1. Ag2MoO4 [Fd-3m]: r2SCAN (remark: without LO-TO splitting) highest zone-center phonon 866 cm-1 [experiment: highest zone-centre phonon 872 cm⁻¹ (powder, 295 K, micro-Raman)]
2. trigonal ZrLi2F6: r2SCAN0 (remark: without LO-TO splitting) highest zone-center phonon 594 cm-1
3. GdK3F6 [P2_1/c]: r2SCAN+D3 (remark: without LO-TO splitting) highest zone-center phonon 464 cm-1
4. 2H-SnS2 [P-3m1]: RPBE (remark: it relaxed far from the starting structure; without LO-TO splitting) highest zone-center phonon 330 cm-1 [experiment: highest zone-centre phonon 339 cm⁻¹ (single crystal, room-temperature far-infrared reflectivity)]
5. CuAs2O4 [P4_2/mbc]: AM05 (remark: without LO-TO splitting) highest zone-center phonon 749 cm-1 [experiment: highest zone-centre phonon 810 cm⁻¹ (micro-Raman)]
6. monoclinic YK3F6: r2SCAN+D4 (remark: without LO-TO splitting) highest zone-center phonon 466 cm-1
7. rutile ZnF2: AM05 (remark: without LO-TO splitting) highest zone-center phonon 495 cm-1 [experiment: highest zone-centre phonon 522 cm⁻¹ (rutile, single crystal, B2g mode)]
8. CoSb3 [Im-3]: PBE0 (remark: without LO-TO splitting) highest zone-center phonon 285 cm-1 [experiment: highest zone-centre phonon 275 cm⁻¹ (infrared reflectivity)]